Crystal & Symmetry & System & Method & Remark & Result & experiment \\
\hline
Co3Ru2 & - & (100)-oriented slab, about 11 Å thick ({211} on the underlying cubic axes), with Cu for the outermost Ru & HISS & - & calculated bandgap energy 0.0 eV & - \\
LiNbO3-type ZnSnO3 & R3c & C substituting for O, 1 in 24 & AK13 & - & calculated maximum bandgap in the neighbourhood of the Fermi energy 1.749 eV; calculated energy separation between the highest filled and lowest empty states 1.749 eV & undoped ZnSnO3 (R3c): band gap 3.4 eV \\
tetragonal Au3Ba2GeZn4 & P-4m2, no. 115 & - & LDA & doubtful: it includes the strain energy of another functional's geometry & E_f -0.4 eV atom⁻¹ & - \\
monoclinic Ag3Au5Ca2P4 & Pm, no. 6 & - & PET-MAD-S 1.6 (machine-learned potential) & - & E_f -0.4 eV atom⁻¹ & - \\
CaBiO2Cl & P21/m & (010) surface, 6.1 Å film & SevenNet-l3i5+D3(BJ) (machine-learned potential) & - & surface energy σ 0.7 J/m2 & - \\
Sr2Ga2Al & C2/m & (010) surface, 4.6 Å film & PBEsol & - & E_vac − E_F 2.5 eV & - \\
rhombohedral CCr2N3Ti2 & R-3m, no. 166 & (11-20) surface plane, 7.4 Å film & TASK & doubtful & E_vac − E_F 3.6 eV & - \\
orthorhombic Co3Ni2Ru5 & Amm2, no. 38 & - & PBEsol & - & net magnetization 0.3 μ_B/atom & - \\
cubic Cs2I6Po & Fm-3m, no. 225 & (111) surface plane, 6.8 Å film & GAM & - & ionization potential 5.8 eV & - \\
rhombohedral Ir & R-3m, no. 166 & (10-11) surface plane, 11.7 Å film & LDA & - & mean density of states in a window of roughly ±0.2 eV centred on E_F 1.273 states/eV per atom & - \\
monoclinic As2Ga3In2N3 & Cm, no. 8 & (010) surface plane, 3.6 Å film & HISS & - & electron affinity 3.2 eV & - \\
tetragonal Bi2SiTi4 & I4/mcm, no. 140 & (101) surface plane, 11.1 Å film & PBEsol & - & E_vac − E_F 3.8 eV & - \\
Zn2Al7 & P-31m & Ni substituting for Zn, 1 in 6 & r2SCAN & - & energy of substitution -0.9 eV & - \\
tetragonal Ba2Se4Ti & I4/mmm, no. 139 & (100) surface plane, 4.9 Å film & HSE06 & - & calculated bandgap energy 1.7 eV & - \\
monoclinic PtSSe & C2/m, no. 12 & isolated sheet, 3 layers & HSE06+D3 & - & calculated bandgap energy 1.2 eV & - \\
tetragonal AsSU & P4/nmm, no. 129 & (100) surface plane, 3.8 Å film & HSE06 & - & calculated bandgap energy 0.0 eV & bulk AsSU (P4/nmm): band gap 0 eV (a metal, no gap) \\